DFT results

HfO2 (space group Pbcn, orthorhombic), -1.5% uniaxial deformation along [001] / SevenNet-0 (machine-learned potential) / mean atomic volume: 12 Å³/atom [observed: unstrained HfO2 (P21/c): volume = 11.53 Å³/atom (diffraction)]
Sc2ZrTiCo4 (space group P4/mmm), +3.6% biaxial strain in the (100) plane / r2SCAN+rVV10 (remark: doubtful) / DOS within ~0.2 eV of E_F: 0.403 states/eV per atom / spin polarization P close to the Fermi level: 60.19 % / largest local magnetic moment (spin contribution): 1.353 Bohr magnetons / strain energy per atom: 28.45 meV/atom / average in-plane stress (tensile positive): 7.894 GPa
Nb5Pd2 (space group I4/mmm) / WC / DOS within ~0.2 eV of E_F: 0.912 states/eV per atom
Rh2AuGe (space group Fm-3m, cubic), cell parameters taken from Rh2CuGe / PBEsol+SOC / incompressibility: 391 GPa